First-principles data

According to GFN1-xTB (tight binding), C₃Ge₃PbSi₅ (P3m1, No. 156) (remark: without LO-TO splitting) has a highest zone-center phonon of 761 cm-1.
At the PET-OMat-S (machine-learned potential) level, In2GaAs3 (I-4m2) (remark: without LO-TO splitting) shows a highest zone-center phonon of 229 cm-1.
According to SevenNet-l3i5 (machine-learned potential), CdCuO₃Zn (P3m1, No. 156) (remark: without LO-TO splitting) has a highest zone-center phonon of 526 cm-1.
At the PBE level, soda niter (sodium nitrate) (external pressure of 1.5 GPa) (remark: without LO-TO splitting) shows a highest zone-center phonon of 1381 cm-1. As measured, NaNO3 (R-3c) has a highest zone-centre phonon of 1384 cm⁻¹ (powder, film, micro-Raman).